Simulation summary

At the PBEsol level, zinc chromite in I4₁/amd shows a K0 of 196 GPa. When ZnCr2O4 (spinel, Fd-3m) is measured, the bulk modulus is 183.1 GPa.
According to MACE-MPA-0 (machine-learned potential), niobium phosphide in Fm3̄m has a K0 of 138 GPa. In the lab, NbP (I41md) shows a bulk modulus of 207 GPa (synchrotron XRD in a diamond anvil cell).
At the r2SCAN+rVV10 level, boron phosphide in P6₃/mmc shows a K0 of 72 GPa. In experiments on BP (F-43m), the bulk modulus is 173 GPa.
According to PET-OMat-S+D3(BJ) (machine-learned potential), ordered GaSe₀.₅S₀.₅ in P6̄m2 has a K0 of 34 GPa.
According to GFN1-xTB (tight binding), InGaAlAs₃ in P3m1 has a K0 of 60 GPa.
According to MACE-MPA-0 (machine-learned potential), Sc₂SSe₂ in P6̄m2 has a K0 of 56 GPa.
According to MACE-MPA-0 (machine-learned potential), IrNi₃SiGe₃ in Pm has a K0 of 141 GPa.
At the CHGNet 0.3.0 (machine-learned potential) level, Cd2SSe in P-4m2 shows a K0 of 48 GPa.